Simulation summary

hcp copper (10-10) surface (space group P63/mmc, #194), 6.6-Å-thick slab; PBE; density of states within about 0.2 eV of the Fermi level: 0.341 states/eV per atom
orthorhombic HfZrH4 (space group Imma, #74); r2SCAN; lattice constant a: 6.454 Å; lattice constant b: 10.26 Å; lattice constant c: 6.457 Å
rock-salt MgSe (space group Fm-3m), (001) surface, 10.9 Å film; PW91; ionization potential: 5.35 eV
AlFeCoNi (space group I4/mmm); revPBE; net moment: 1.09 μB per atom
trigonal HgSiN2 (11-20) surface (space group P3m1, #156), 7.8-Å-thick slab; LDA (remark: doubtful: the cells may differ in a second way, such as a distortion that only some of them made, so their differences needn't come from the stated change); electron affinity: 5.08 eV
rhombohedral Hf2PdAl3 (space group R-3m, #166), substitutional gold impurity at the palladium site, 1 in every 4 substituted; PBE; lattice constant a: 5.321 Å; lattice constant c: 12.67 Å; mean distance from the doped site to its 6 nearest neighbours: 2.651 Å; change in volume per atom: 0.508 %
rhombohedral Y3ScO6 (space group R3, #146), substitutional barium impurity at the yttrium site (site 1 of 3), 1 in every 9 substituted; LAK; net spin moment of the cell: 1 μB; largest spin moment on one atom: 0.206 μB
tetragonal SiGe (100) surface (space group I-4m2, #119), 7.8 Å film with H-terminated surfaces; PW91; calculated smallest direct gap: 1.190 eV
trigonal PtNiAl3 (space group P3m1, #156); WC; density of states within about 0.2 eV of the Fermi level: 0.209 states/eV per atom
CsRbCl2 (space group P-3m1), (10-10) surface, 12.0 Å film; HSE06@PBE; ionization potential: 7.28 eV
tetragonal CrAu4 (110) surface (space group I4/m, #87), 13.8-Å-thick slab; LDA (remark: doubtful: it includes the strain energy of another functional's geometry); surface energy: 1.57 J/m²
tetragonal CdInGaSe4 (space group I-4, #82); MACE-MPA-0+D3(BJ) (machine-learned potential); bulk modulus: 37 GPa
cristobalite-like boron orthophosphate, neutral interstitial phosphorus, calculated in a cell of 30 atoms; PBEsol; calculated gap between filled and empty levels: 1.060 eV
quartz-type germanium oxide; PBEsol; density: 4.251 g/cm³; mean distance to the nearest neighbour: 1.752 Å; lattice constant a: 4.987 Å; lattice constant c: 5.691 Å; mean distance from Ge to its 4 nearest neighbours: 1.755 Å [experimental value: density 4.228 g/cm³ (α-quartz type, 298 K), a = 4.987, c = 5.652 Å (alpha-quartz type, 300 K, diffraction)]
WS2, sheet; HSEsol; calculated widest gap near the Fermi level: 2.390 eV; calculated gap between filled and empty levels: 2.390 eV
Ru4GeSi3 (space group R3), neutral Ge-on-Ru antisite (next to 1 Ge, 6 Ru and 6 Si), 32-atom cell, from the pure elements; PBEsol; defect formation energy: 2.37 eV
rhombohedral elemental gallium (0001) surface (space group R-3m, #166), 12.3-Å-thick slab; r2SCAN; work function: 4.60 eV [experimental value: Ga (Cmce): work function 4.25 eV]
tetragonal ScIn3Te4 (100) surface (space group I-42m, #121), 4.1-Å-thick slab; LDA; ionization potential: 5.20 eV
cubic CdNi3O4 (space group Pm-3m, #221), neutral antisite nickel on the cadmium sublattice, calculated in a cell of 32 atoms; PBEsol; density of states within about 0.4 eV of the Fermi level: 0.615 states/eV per atom; spin polarisation near the Fermi level: -47.10 %; net spin moment of the cell: 21.36 μB; largest spin moment on one atom: 1.475 μB
tetragonal Au2Cu2InSn (100) surface (space group I4mm, #107), 8.0-Å-thick slab; PBEsol; surface energy: 1.02 J/m²
cubic NaSc3HgSb4 (space group P-43m, #215); PBE0; calculated band gap: 1.65 eV
rhombohedral antimony(III) selenide (space group R-3m, #166), isolated sheet, 1 ML; PBE+D3(BJ); calculated smallest direct gap: 0.899 eV [experimental value: bulk Sb2Se3 (phase not stated): smallest direct gap 1.17 eV (polycrystal, stoichiometric)]
rhombohedral Li4Cl3Br (space group R-3m, #166), neutral lithium monovacancy (next to 6 Cl), 32-atom supercell, referenced to the pure elements; PBEsol (remark: doubtful: it includes the strain energy of another functional's geometry); defect formation energy: 4.16 eV
Al2Cu (space group Immm), (001) surface, 8.3 Å film; PBEsol; work function: 4.17 eV